Calculations on YScLu₄Ta₂O₁₄ (No. 12) with r2SCAN yield a volume of 12.5 Å³ per atom. With PBEsol, we obtain for Mg2LuNbO6 (R3) a volume of 11.4 Å³ per atom. With r2SCAN, we obtain for SrZnF₅ (No. 15) a volume of 15.8 Å³ per atom. Calculations on Pb₂SeBr₂ (No. 166) with rVV10 yield a volume of 33.3 Å³ per atom. With vdW-DF3-opt2, we obtain for TaSi (No. 187) a volume of 16.0 Å³ per atom. With SCAN+rVV10, we obtain for NaAlPo₂ (No. 140) a volume of 30.3 Å³ per atom. With PET-OMAD-S (machine-learned potential), we obtain for Zn₃AsBrCl₂ (No. 6) a volume of 25.2 Å³ per atom. Calculations on BaZnBiH (P3m1) with PBEsol yield a volume of 23.6 Å³ per atom. With PET-MAD-S 1.6 (machine-learned potential), we obtain for ordered HgSe₀.₇₅Te₀.₂₅ (No. 160) ((112̄0) plane strained biaxially by +1.2%) a volume of 31.6 Å³ per atom. Calculations on Mg₄AgPt₃Sb₄ (No. 215) with r2SCAN yield a volume of 21.2 Å³ per atom. With PBEsol, we obtain for CsFeF₆ (No. 166) a volume of 17.3 Å³ per atom. With MACE-MPA-0 (machine-learned potential), we obtain for NiAl (P213) a volume of 12.3 Å³ per atom. Experiment gives NiAl (Pm-3m) a volume of 11.96 Å³/atom (diffraction). Calculations on TaCuNi (P63/mmc) with SCAN+rVV10 yield a volume of 13.0 Å³ per atom. Calculations on AuAg (No. 187) with r2SCAN yield a volume of 21.4 Å³ per atom. Calculations on MgZr₃ (No. 139) ((001) plane strained biaxially by -0.75%) with r2SCAN+D3(BJ) yield a volume of 21.9 Å³ per atom. Calculations on NiAs-type AlAs with AM05 yield a volume of 18.0 Å³ per atom. In the lab, AlAs (F-43m) shows a volume of 22.67 Å³/atom (diffraction).